Calculations on GeSb2Se2Te2 (space group R-3m) (1 GPa) with r2SCAN yield a D(E) averaged from about 0.2 eV below to about 0.2 eV above E_F of 0.447 states/eV per atom. With r2SCAN, we obtain for BaNdMn2O5 (space group P4/mmm) a D(E) averaged from about 0.2 eV below to about 0.2 eV above E_F of 0.123 states/eV per atom, a spin polarization near the Fermi level of 95.14 % and a largest on-site spin moment of 4.048 μB. Calculations on WPt5 (space group P4/mmm) with WC yield a D(E) averaged from about 0.2 eV below to about 0.2 eV above E_F of 1.225 states/eV per atom. Calculations on MoRh4 (space group I4/mmm) with HSE06 (remark: doubtful) yield a D(E) averaged from about 0.2 eV below to about 0.2 eV above E_F of 0.630 states/eV per atom. Calculations on Fe3Pt (space group Pm-3n) (parallel spins) with AM05 yield a D(E) averaged from about 0.2 eV below to about 0.2 eV above E_F of 0.972 states/eV per atom, a spin polarization near the Fermi level of -56.87 % and a largest on-site spin moment of 2.654 μB. In experiments on Fe3Pt (Pm-3m), the ordered moment is 2.7 μB (for Fe). Calculations on Au4GeSb3 (space group Pm-3m) with HSE06 yield a D(E) averaged from about 0.2 eV below to about 0.2 eV above E_F of 0.358 states/eV per atom. With rVV10, we obtain for NiTeBr (space group R3m) (fixed RhTeBr cell) a D(E) averaged from about 0.2 eV below to about 0.2 eV above E_F of 0.955 states/eV per atom, an average v_F of 2.776 10⁵ m/s, a spin polarization near the Fermi level of 8.63 % and a largest on-site spin moment of 0.419 μB. Calculations on ScCrFe2C (space group P4/mmm) with HSE03 yield a D(E) averaged from about 0.2 eV below to about 0.2 eV above E_F of 0.365 states/eV per atom, a spin polarization near the Fermi level of -15.97 % and a largest on-site spin moment of 2.506 μB.